Simulation summary

Q: What does PET-OMat-S (machine-learned potential) give for rhombohedral IrFe (R-3m, No. 166) (biaxially strained by -1.5% in the (0001) plane)?
A: The volume is 12.5 Å³ per atom.

Q: What does MACE-MPA-0 (machine-learned potential) give for rhombohedral SnMgAs2 (R3m, No. 160) (-3% axial strain in the [0001] direction)?
A: The volume is 28.2 Å³ per atom.

Task: estimate the MACE-MPA-0 (machine-learned potential) result for rhombohedral Sb (R-3m, No. 166) (remark: doubtful: it relaxed to a cell whose proportions differ from the given one's by over 8%).
Answer: volume 32.4 Å³ per atom
Measurements on it find a volume of 30.20 Å³/atom (diffraction).

Task: estimate the MACE-MPA-0 (machine-learned potential) result for ThFe4Al8 (I4/mmm) (-0.75% uniaxial strain along [110]).
Answer: volume 15.0 Å³ per atom

Task: estimate the r2SCAN result for TiO2 (P63/mmc).
Answer: volume 24.3 Å³ per atom
Experimentally, TiO2 (P42/mnm) has a volume of 10.41 Å³/atom (diffraction).

Q: What does PBEsol give for CaF2-type CoSi2 (biaxially strained by +0.8% in the (001) plane)?
A: The volume is 12.6 Å³ per atom.
In experiments on unstrained CoSi2 (Fm-3m), the volume is 12.87 Å³/atom (diffraction).

Q: What does PET-OMat-S+D3(BJ) (machine-learned potential) give for P-AuBr (-1% axial strain in the [100] direction)?
A: The volume is 27.1 Å³ per atom.
In the lab, unstrained AuBr (P42/ncm) shows a volume of 28.02 Å³/atom (diffraction).

Q: What does PBE give for ZnGeSi2N4 (I-4) (at 1.5 GPa)?
A: The volume is 11.5 Å³ per atom.

Q: What does PBEsol give for monoclinic ordered Ta0.5Nb0.5B (P21/m, No. 11) (ordering with P21/m symmetry, 60% of pairs unlike)?
A: The volume is 11.1 Å³ per atom.

Q: What does SevenNet-0 (machine-learned potential) give for rhombohedral MnZnS2 (R3m, No. 160) (remark: not the ground state)?
A: The volume is 21.1 Å³ per atom.

Q: What does SevenNet-0 (machine-learned potential) give for HfVN2 (P-6m2)?
A: The volume is 10.2 Å³ per atom.

Task: estimate the PET-OMAD-S (machine-learned potential) result for monoclinic ordered Ta0.25Nb0.75P (C2, No. 5) (biaxially strained by -3% in the (010) plane).
Answer: volume 15.1 Å³ per atom